How well do first-principles methods describe (NH4)2Mg(SO4)2·6H2O (P21/c)?

Volume
- calculated, r²SCAN+rVV10: 8.59 Å³/atom
- measured: 9.06 Å³/atom (diffraction)
- measured: 8.94 Å³/atom (diffraction)

Density
- calculated, r²SCAN+rVV10: 1.79 g/cm³
- measured: 1.723 g/cm³ (boussingaultite, 298 K)
- measured: 1.72 g/cm³ (boussingaultite, given as specific gravity)